akimotoite (MgSiO3) (R-3, rhombohedral), Ru dopant on a Mg site, sublattice concentration 1/14 by MACE-MPA-0 (machine-learned potential) -> substitution energy E_sub 6.45 eV
high-pressure UO3, (100) facet, thickness t = 10.4 Å by PBEsol+U -> γ_surf 0.68 J m-2
Be2H4BNO3F2 (R3, rhombohedral) by HSE06+D3 -> calculated widest DOS gap near the Fermi level EF 8.004 eV, calculated energy gap between occupied and unoccupied states 8.004 eV [experiment: Be2H4BNO3F2 (R32): optical gap = 8.12 eV (UV absorption edge)]
CoAlO4 (Cmmm) by r2SCAN+rVV10 -> magnetic moment per atom 0.33 μB per atom
V3PO7, (11-20) film, about 8 Å thick (on the ordered crystal's own axes), with Mn for the outermost V by GGA-PBEsol -> highest spin magnetic moment among all atomic sites 4.039 μ_B
hexagonal Sb2Te (P-3m1), Se substituting for Te (3-fold site), 8.33% Se by optPBE-vdW (remark: doubtful) -> electronic density of states near the Fermi level (within about 0.4 eV) 0.162 states/eV per atom
RbCl2F (P4/mmm, tetragonal), neutral F vacancy, supercell of 32 atoms by GGA-PBEsol -> calculated energy gap between occupied and unoccupied states 0.714 eV
Sc3Pd2Ga4 (P-6, hexagonal) by TPSS -> electronic density of states near the Fermi level (within about 0.4 eV) 0.405 states/eV per atom
P4N6O (Pnnm), (010) surface, 10.3 Å film by HISS -> CBM depth below vacuum 3.59 eV
HfPdNiAl (P63mc), neutral Ni vacancy, 32-atom cell, from the pure elements by r²SCAN -> E_f 2.10 eV
ordered BaIn0.5Ga1.5 (Fmmm, orthorhombic) by r²SCAN -> lattice parameter along the a axis 9.069 Å, lattice constant b 10.37 Å, c 15.71 Å
NiAuIn2 (P-3m1, trigonal), (11-20) facet, thickness t = 6.2 Å by PET-OMat-S (machine-learned potential) -> γ_surf 0.74 J m-2